DFT results

With PET-OMAD-S+D3(BJ) (machine-learned potential), we obtain for cesium hexaiodostannate (Cs2SnI6) (Fm-3m, no. 225) (uniaxial strain ε = +1% along [001]) (remark: without LO-TO splitting) an ω_max(Γ) of 167 1/cm. With SevenNet-l3i5 (machine-learned potential), we obtain for RuSi2 (Fm-3m) a volume per atom of 15 A^3/atom. Calculations on InGaTe2 (I222, no. 23) (+2.4% isotropic strain within the (001) plane) with PET-MAD-S 1.6 (machine-learned potential) yield a strain energy of 4.894 meV per atom and an average in-plane stress (σxx + σyy)/2 (tensile > 0) of 1.023 GPa. Calculations on InGaSe2 (I222, no. 23) (+1% isotropic strain within the (001) plane) with DFT-PBE yield a volume per atom of 27 A^3/atom. Measurements on unstrained MnB2 (AlB2 type, P6/mmm) find a saturation moment per atom of 0.0833 μB (bulk magnetic measurements). With DFT-r2SCAN, we obtain for MnB2 (P6/mmm) (on the lattice of TiB2) a magnetic moment per atom of 1.0 Bohr magnetons per atom. Calculations on AlTaO4 (Cmc21) with MACE-MPA-0 (machine-learned potential) yield a ΔEf of -2.9 eV/atom. With MACE-MPA-0 (machine-learned potential), we obtain for rock-salt yttrium monoselenide (-3% (001) biaxial strain, out-of-plane dimension fixed) a strain energy of 31.61 meV per atom and an average in-plane stress (σxx + σyy)/2 (tensile > 0) of -7.654 GPa. With DFT-r2SCAN, we obtain for corundum-type indium(III) oxide ([1-100], [0001] shear strain component = +1.5%) a strain energy of 0.593 meV per atom and a τ of 0.988 GPa. Calculations on cubic SrZrO3 (Pm-3m) with MACE-MPA-0 (machine-learned potential) yield a lowest optical phonon frequency at Γ (imaginary shown as negative) of -81.70 1/cm. With MACE-MPA-0 (machine-learned potential), we obtain for CaMn2PAs (I4mm, no. 107) (remark: doubtful: it relaxed to a cell whose proportions differ from the given one's by over 8%) a bulk elastic modulus of 63 GPa. Calculations on W2S3Se (P-3m1, no. 164) with MACE-MPA-0+D3(BJ) (machine-learned potential) yield a ΔE vs. P3m1 order of -0.050 meV per atom. With DFT-PBEsol, we obtain for GeTaCSn (P3m1) (at 3 GPa) a volumetric strain of -2.884 %. Calculations on In4GeO8 (C2/m, no. 12) with DFT (LDA) (remark: doubtful) yield a directionally averaged hole effective mass (harmonic mean) of 4.594 m0. With MACE-MPA-0 (machine-learned potential), we obtain for sodium zinc orthosilicate (Na2ZnSiO4) (Pc, no. 7) (+2.4% (001) biaxial strain, out-of-plane dimension fixed) a strain energy of 6.867 meV per atom and an average in-plane stress (σxx + σyy)/2 (tensile > 0) of 3.321 GPa. With optB88-vdW, we obtain for Y2Bi2NCl (P3m1, no. 156) an electronic density of states near the Fermi level (within about 0.4 eV) of 0.576 states/eV per atom. Calculations on B1 lithium hydride (-2% isotropic strain within the (001) plane) with GW (G₀W₀@PBE) yield a calculated Eg (direct) of 4.704 eV. In experiments on Cs3AlF6 (Fm-3m), the volume is 20.26 Å³/atom (diffraction). With PET-MAD-S 1.6 (machine-learned potential), we obtain for cubic cesium hexafluoroaluminate a volume per atom of 20 A^3/atom. Calculations on Ag2CuClBr2 (P3m1) with PET-OMat-S (machine-learned potential) yield a volume per atom of 22 A^3/atom. Calculations on calcium hydride bromide (CaHBr) (P6_3/mmc, no. 194) with PBE0@PBE yield a calculated Eg (direct) of 5.470 eV. With DFT-PBEsol, we obtain for PdAuSn8 (C222, no. 21) a volume per atom of 24 A^3/atom. Calculations on Sr2NbTiO6 (P4/mmm, no. 123) with DFT-PBE yield a lattice parameter a of 4.007 angstrom, a length of lattice vector c of 8.004 angstrom, a density of 5.324 g/cm3, a nearest-neighbor distance averaged over all atoms of 2.147 angstrom, a shortest Sr nearest-neighbour distance of 2.743 angstrom and a maximum first-shell Sr–neighbour separation r_max of 2.923 angstrom. With PET-OMat-S (machine-learned potential), we obtain for Pt2Cu3 (R-3m, no. 166) (-1% isotropic strain within the (11-20) plane) a volume per atom of 13 A^3/atom. Calculations on TaNbC2 (P-6, no. 174) (+2.4% isotropic strain within the (0001) plane) with DFT-PBE yield an electronic density of states near the Fermi level (within about 0.4 eV) of 0.518 states/eV per atom. With AM05, we obtain for CsLi2CuO2 (I4/mmm, no. 139) (remark: doubtful) a directionally averaged hole effective mass (harmonic mean) of 2.671 m0. With DFT-PBEsol, we obtain for TaTi3Si4 (Pmmm, no. 47) a volume per atom of 15 A^3/atom. With DFT-PBE, we obtain for SiGe (Pmma) (+1.8% shear strain between [010] and [100]) a strain energy of 0.926 meV per atom and a τ of 0.750 GPa. With revPBE, we obtain for Ag2MnSnS4 (I-42m, no. 121) (-2% isotropic strain within the (001) plane) a largest local spin magnetic moment μ_spin of 4.049 μ_B. With DFT-r2SCAN, we obtain for SrCaHfTiO6 (F-43m, no. 216) (remark: doubtful) a directionally averaged hole effective mass (harmonic mean) of 1.209 m0. Calculations on MgHfO3 (P4mm) (on the lattice of MgTiO3) with GW (G₀W₀@PBEsol) yield a calculated Eg (direct) of 3.904 eV. With PET-OMat-S (machine-learned potential), we obtain for VGeSi (I4mm) a ΔEf of -0.2 eV/atom. Experimentally, Si3N4 (amorphous) has an electron mass of 0.5 m_e (film, approximate value). Calculations on β-silicon nitride (-2.25% isotropic strain within the (10-10) plane) with WC yield an electron band mass of 0.66 m0. Calculations on In2CTe (R3m, no. 160) (-2% isotropic strain within the (0001) plane) with PBEsol+D3(BJ) yield an electronic density of states near the Fermi level (within about 0.2 eV) of 0.038 states/eV per atom.